Computed values

Q: What does PBEsol give for TaWMoRh (space group F-43m, No. 216)?
A: The elastic modulus C44 is 116.0 GPa, the Poisson's ratio from the Hill-averaged bulk and shear moduli is 0.363, the polycrystalline longitudinal sound velocity is 5.053 km/s, the polycrystalline shear wave velocity is 2.344 km/s and the elastic-constant Debye temperature T_D is 315.0 K.

Q: What does LDA give for body-centered cubic Rb (pressurized to 6 GPa)?
A: The elastic modulus C44 is 7.16 GPa and the Poisson's ratio from the Hill-averaged bulk and shear moduli is 0.422.
Experimentally, Rb (bcc, Im-3m) at ambient pressure has a Poisson's ratio of 0.3 (298 K). Experimentally, Rb (cubic, Im-3m) at ambient pressure has a C44 of 1.71 GPa (single crystal, 170 K).

Q: What does PBE give for zinc-blende ZnSe (space group F-43m, No. 216)?
A: The elastic modulus C44 is 37.07 GPa, the Poisson's ratio from the Hill-averaged bulk and shear moduli is 0.294, the polycrystalline longitudinal sound velocity is 4.280 km/s, the polycrystalline shear wave velocity is 2.310 km/s and the elastic-constant Debye temperature T_D is 268.0 K.
Measurements on it find a C44 of 39.2 GPa (zinc blende), a Poisson's ratio of 0.298 (isotropic average of measured elastic constants), a longitudinal speed of sound of 4.37 km/s, a transverse speed of sound of 2.46 km/s and a Debye temperature of 271 K (calorimetric, low-temperature heat capacity).

Task: estimate the PBE result for InAl₂NAs₂ (space group I-4m2, No. 119).
Answer: elastic modulus C44 41.45 GPa, Poisson's ratio from the Hill-averaged bulk and shear moduli 0.303, calculated Vickers hardness (empirical relation) 5.456 GPa, polycrystalline longitudinal sound velocity 5.222 km/s, polycrystalline shear wave velocity 2.777 km/s and elastic-constant Debye temperature T_D 342.3 K

Q: What does PBEsol give for CuAl₃ (space group Pm-3m, No. 221)?
A: The elastic modulus C44 is 30.33 GPa, the Poisson's ratio from the Hill-averaged bulk and shear moduli is 0.326, the polycrystalline longitudinal sound velocity is 6.133 km/s, the polycrystalline shear wave velocity is 3.117 km/s and the elastic-constant Debye temperature T_D is 423.9 K.

Task: estimate the PBEsol result for ilmenite MgTiO₃.
Answer: elastic modulus C44 82.36 GPa, Poisson's ratio from the Hill-averaged bulk and shear moduli 0.281, polycrystalline longitudinal sound velocity 8.686 km/s, polycrystalline shear wave velocity 4.795 km/s and elastic-constant Debye temperature T_D 733.5 K
In experiments on MgTiO3 (R-3), the longitudinal speed of sound is 8.38 km/s (ilmenite structure, polycrystal), the transverse speed of sound is 4.49 km/s (ilmenite structure, polycrystal) and the Debye temperature is 687 K (from elastic constants, from the density and sound velocities measured by Liebermann).

Q: What does PET-MAD-S 1.6 (machine-learned potential) give for TiRhAl₂ (space group P-6m2, No. 187)?
A: The elastic modulus C44 is 74.52 GPa, the Poisson's ratio from the Hill-averaged bulk and shear moduli is 0.310, the polycrystalline longitudinal sound velocity is 5.952 km/s, the polycrystalline shear wave velocity is 3.125 km/s and the elastic-constant Debye temperature T_D is 419.2 K.

Q: What does PET-OMat-S (machine-learned potential) give for InAl2PAs2 (space group I-4m2)?
A: The elastic modulus C44 is 45.10 GPa, the Poisson's ratio from the Hill-averaged bulk and shear moduli is 0.270, the calculated Vickers hardness (empirical relation) is 5.285 GPa, the polycrystalline longitudinal sound velocity is 5.290 km/s, the polycrystalline shear wave velocity is 2.969 km/s and the elastic-constant Debye temperature T_D is 339.3 K.

Task: estimate the PET-OMAD-S+D3(BJ) (machine-learned potential) result for InAlO3 (space group R3m).
Answer: elastic modulus C44 107.0 GPa, Poisson's ratio from the Hill-averaged bulk and shear moduli 0.307, polycrystalline longitudinal sound velocity 7.344 km/s, polycrystalline shear wave velocity 3.873 km/s and elastic-constant Debye temperature T_D 583.8 K

Q: What does PET-OMAD-S (machine-learned potential) give for InGa₂N₃ (space group P3m1, No. 156)?
A: The elastic modulus C44 is 61.86 GPa, the Poisson's ratio from the Hill-averaged bulk and shear moduli is 0.295, the calculated Vickers hardness (empirical relation) is 11.29 GPa, the polycrystalline longitudinal sound velocity is 6.318 km/s, the polycrystalline shear wave velocity is 3.407 km/s and the elastic-constant Debye temperature T_D is 484.9 K.

Q: What does MACE-MPA-0 (machine-learned potential) give for WMoCSi (space group P3m1)?
A: The elastic modulus C44 is 88.06 GPa, the Poisson's ratio from the Hill-averaged bulk and shear moduli is 0.335, the polycrystalline longitudinal sound velocity is 5.709 km/s, the polycrystalline shear wave velocity is 2.843 km/s and the elastic-constant Debye temperature T_D is 409.5 K.

Task: estimate the PET-OMat-S (machine-learned potential) result for In₂BAsSb₂ (space group I-4m2, No. 119).
Answer: elastic modulus C44 34.51 GPa, Poisson's ratio from the Hill-averaged bulk and shear moduli 0.302, calculated Vickers hardness (empirical relation) 3.709 GPa, polycrystalline longitudinal sound velocity 3.930 km/s, polycrystalline shear wave velocity 2.093 km/s and elastic-constant Debye temperature T_D 230.4 K

Q: What does PET-OMAD-S (machine-learned potential) give for TaW₂ (space group I4/mmm, No. 139)?
A: The elastic modulus C44 is 99.23 GPa, the Poisson's ratio from the Hill-averaged bulk and shear moduli is 0.332, the polycrystalline longitudinal sound velocity is 4.497 km/s, the polycrystalline shear wave velocity is 2.254 km/s and the elastic-constant Debye temperature T_D is 296.9 K.

Q: What does PBEsol give for ScAg₂Ga (space group Fm-3m, No. 225)?
A: The elastic modulus C44 is 54.63 GPa and the Poisson's ratio from the Hill-averaged bulk and shear moduli is 0.405.

Task: estimate the SevenNet-0+D3(BJ) (machine-learned potential) result for CdCS₃ (space group R-3c, No. 167).
Answer: elastic modulus C44 10.73 GPa, Poisson's ratio from the Hill-averaged bulk and shear moduli 0.401, polycrystalline longitudinal sound velocity 4.379 km/s, polycrystalline shear wave velocity 1.783 km/s and elastic-constant Debye temperature T_D 222.3 K

Q: What does PBEsol give for CdAu₃ (space group Pm-3m, No. 221)?
A: The elastic modulus C44 is 33.78 GPa, the Poisson's ratio from the Hill-averaged bulk and shear moduli is 0.424, the polycrystalline longitudinal sound velocity is 3.277 km/s, the polycrystalline shear wave velocity is 1.192 km/s and the elastic-constant Debye temperature T_D is 155.2 K.